ReP3(001) surface [Pnma], t_film = 5.2 Å
functional: PBE
calculated band-gap energy: 0.0 eV

cesium triiodide(001) surface [Pnma], t_film = 10.1 Å
functional: HSE06
calculated band-gap energy: 2.7 eV
experiment: bulk CsI3 (Pnma): band gap 1.79 eV (single crystal)

ZrSc2N3 [Immm]
functional: PBE
calculated band-gap energy: 0.0 eV

lanthanum yttrium oxide [P3m1]
functional: LAK
calculated band-gap energy: 4.6 eV

alpha-quartz SiO2 [P3121], (0001) surface, 5.5 Å film
functional: HSEsol
calculated band-gap energy: 5.1 eV
experiment: bulk SiO2 (quartz, P3121): band gap 9.0 eV (approximate)

CuAlTi2O6 [R3]
functional: r2SCAN
calculated band-gap energy: 1.1 eV

WTiO4 [Pmma]
functional: PBEsol
calculated band-gap energy: 0.0 eV

WMoO6 [Pmc21], sheet, 1 layer
functional: HSE06@PBE
calculated band-gap energy: 2.8 eV

Zn2SeTe [R3m]
functional: PBEsol
calculated band-gap energy: 0.5 eV
experiment: ZnSe0.5Te0.5 (alloy, F-43m): band gap 2.12 eV

Y2Sc2Si3(11-20) surface [P-6m2], t_film = 7.1 Å
functional: PBE
calculated band-gap energy: 0.0 eV

Al2SbAs [P3m1]
functional: PBEsol
calculated band-gap energy: 0.3 eV

CO2 [P3121], (0001) surface, 7.7 Å film
functional: PBE+D3(BJ)
calculated band-gap energy: 5.4 eV

HfMn3Fe3Ge6 [P2]
functional: PBEsol
calculated band-gap energy: 0.0 eV

vanadia(010) surface [Pmmn], t_film = 17.4 Å
functional: r2SCAN
calculated band-gap energy: 0.8 eV
experiment: bulk V2O5 (layered bulk V2O5, Pmmn): optical gap 2.35 eV (optical measurement from earlier literature)

silver gallium oxide(11-20) surface [P3m1], t_film = 9.3 Å
functional: PBE
remark: doubtful: the cells may differ in a second way, such as a distortion that only some of them made, so their differences needn't come from the stated change
calculated band-gap energy: 1.0 eV
experiment: bulk AgGaO2 (3-layer polytype, R-3m): band gap 2.5 eV (powder, diffuse reflectance)

arsenic(III) selenide [C2/m], free-standing 2D crystal, 2L
functional: PBE+D3(BJ)
calculated band-gap energy: 0.7 eV
experiment: bulk As2Se3 (amorphous): optical gap 1.75 eV (approximate)

yttrium nickel borocarbide(100) surface [I4/mmm], t_film = 5.3 Å
functional: r2SCAN
calculated band-gap energy: 0.0 eV
experiment: bulk YNi2B2C (I4/mmm): band gap 0 eV (a metal, no gap)

delta′-niobium mononitride(11-20) surface, t_film = 9.0 Å
functional: PBE
calculated band-gap energy: 0.0 eV
experiment: bulk NbN (phase not stated): band gap 0 eV (a metal, no gap)

silver tetrathiophosphate [Pmn21]
functional: PBE0@PBE
calculated band-gap energy: 3.0 eV
experiment: band gap 2.43 eV (powder, diffuse reflectance)

GaInAsBi(11-20) surface [R3m], t_film = 8.9 Å
functional: PBE
calculated band-gap energy: 0.5 eV

GaBP2(11-20) surface [P3m1], t_film = 7.0 Å
functional: HSE06@PBE
calculated band-gap energy: 1.6 eV

B3 aluminum arsenide(110) surface, t_film = 10.1 Å
functional: PBE0@PBE
calculated band-gap energy: 2.1 eV
experiment: bulk AlAs (F-43m): band gap 2.16 eV (298 K)

niobium monoboride, (001) thin film, ~8 Å thick, outermost Nb replaced by Ta
functional: PBEsol
calculated band-gap energy: 0.0 eV

InGaPAs [P3m1]
functional: PBE
remark: doubtful: the gap is so narrow that the bands may be crossed or inverted
calculated band-gap energy: 0.1 eV

TiMoTe4, free-standing 2D crystal
functional: LDA
calculated band-gap energy: 0.0 eV

MgCdSSe(11-20) surface [P3m1], t_film = 8.3 Å
functional: r2SCAN
calculated band-gap energy: 2.8 eV

MgZn3O4(010) surface [Amm2], t_film = 11.7 Å
functional: PBE+D3(BJ)
remark: doubtful: the gap is so narrow that the bands may be crossed or inverted
calculated band-gap energy: 0.1 eV
experiment: Mg0.25Zn0.75O (alloy, wurtzite, P63mc): band gap 3.8 eV (film, 300 K, optical absorption)

GeSi2 [C2/m]
functional: HSE06
calculated band-gap energy: 1.1 eV

cesium hexachlorostannate(IV) [Fm-3m], (111) surface plane, t_film = 17.3 Å
functional: rSCAN
calculated band-gap energy: 3.2 eV
experiment: bulk Cs2SnCl6 (Fm-3m): optical gap 4.89 eV (powder, diffuse reflectance)

CuCrF4(100) surface [Cmmm], t_film = 6.8 Å
functional: PBE
calculated band-gap energy: 0.0 eV

GaAl4P5 [I-4]
functional: r2SCAN
calculated band-gap energy: 2.0 eV

brucite-type H2MnO2, free-standing 2D crystal, 2L
functional: rev-vdW-DF2
remark: not the ground state; doubtful: the gap is so narrow that the bands may be crossed or inverted
calculated band-gap energy: 0.1 eV